| Formula | Space group | Case | Theory | Remark | Result | experimental value |
|---|---|---|---|---|---|---|
| AuBiCl4 | Cmmm | at 6 GPa | r2SCAN+D3(BJ) | - | computed band gap 1.45 eV | - |
| hexagonal WSi2 | P6222 | -1.2% biaxial strain in the (0001) plane | PBE | - | a 4.557 Å; cell length c 6.703 Å; calculated density 9.920 g/cm³; mean nearest-neighbour distance 2.587 Å; minimum first-shell distance around W 2.599 Å; longest center-to-vertex distance in the W coordination polyhedron 2.654 Å | unstrained WSi2 (CrSi2 type (C40), P6222): density = 10.12 g/cm³ (X-ray density); unstrained WSi2 (hexagonal, P6222): a = 4.614, c = 6.414 Å |
| trigonal Zn6S5Se | No. 156 | -0.75% biaxial strain parallel to (0001) | Stillinger-Weber (force field) | - | strain energy 0.841 meV/atom; mean in-plane stress (negative in compression) -0.895 GPa | - |
| akimotoite (magnesium metasilicate) | - | -1% [0001] uniaxial strain | rigid-ion Morse (force field) | without LO-TO splitting | top zone-centre optical mode 927 cm^-1 | unstrained MgSiO3 (R-3): highest zone-centre phonon = 802 cm⁻¹ (powder, 293 K, Raman spectroscopy) |
| Bi2Te2Se | - | 2D form, biaxial strain ε_∥ = +1% | PBE+D3(BJ) | - | electron band mass 0.09 m_0 | - |
| tetragonal In2SbAs | No. 115 | - | PBE | - | lowest ω_opt(Γ) (< 0 if imaginary) 35.29 cm^-1 | - |
| trigonal Rh2PtNi | No. 156 | - | PBEsol | - | formation energy from the elements 0.06 eV/atom | - |
| trigonal CaMg2Sb2 | No. 164 | - | PBE+D3 | - | electron band mass 0.27 m_0 | - |